SevenNet-l3i5 (machine-learned potential) predicts that CaYCd2 (space group Fm-3m) has a volume of 27.1 Å³/atom.

DFT-LDA predicts that ordered Cd0.75Hg0.25S0.75Se0.25 (space group Amm2, No. 38) has a volume of 25.2 Å³/atom.

r2SCAN meta-GGA predicts that Cd3SnSe4 (space group I-42m, No. 121) (-1% uniaxial strain along [100]) has an energy relative to the unstrained cell of 0.151 meV/atom and a uniaxial stress, positive in tension of -0.153 GPa.

r2SCAN meta-GGA predicts that TiW2Ga (space group P4/mmm) has a density of states within about 0.2 eV of the Fermi level of 0.472 states/eV per atom, a mean Fermi velocity of 5.237 10⁵ m/s, a Drude plasma energy (mean over directions) of 5.165 eV, a Drude plasma energy (in the basal plane) of 5.540 eV, a Drude plasma energy (along c) of 4.319 eV and a resistivity times mean free path, ρλ (mean over directions) of 11.36 10⁻¹⁶ Ω m².

r2SCAN+D3(BJ) predicts that YSI (space group R-3m, No. 166) has a calculated band gap of 2.77 eV.

revTPSS gives Ca4MgTe3S2 (space group Imm2, No. 44) (remark: doubtful: it includes the strain energy of another functional's geometry) an energy of mixing from Ca4MgS5 and Ca4MgTe5 in the Immm structure of 57.71 meV/atom.

DFT-LDA predicts that antifluorite Mg2Ge (space group Fm-3m) has a lowest optical phonon at the zone centre (negative if imaginary) of 222.0 cm⁻¹.

Measurements on BP (F-43m) find a smallest direct gap of 4.25 eV (film, photo- and electroreflectance). HSE06 hybrid DFT gives wurtzite boron phosphide (+1.5% biaxial strain in the (10-10) plane, other dimensions held) a calculated smallest direct gap of 3.568 eV.

GGA-PBEsol gives Ru2NiAl3 (space group P4/mmm, No. 123) a lowest optical phonon at the zone centre (negative if imaginary) of 126.0 cm⁻¹.

BLYP predicts that MgHfIrAl (space group F-43m, No. 216) has a volume of 17.6 Å³/atom.

r2SCAN meta-GGA gives In5N4As (space group Imm2, No. 44) a volume of 17.6 Å³/atom.

r2SCAN meta-GGA gives ordered Cd0.25Zn0.75Se0.75Te0.25 (space group P3m1, No. 156) (on the lattice of MgZn3Se3Te) a mean distance to the nearest neighbour of 2.487 Å and a mean distance from the Cd site to its 4 nearest neighbours of 2.603 Å.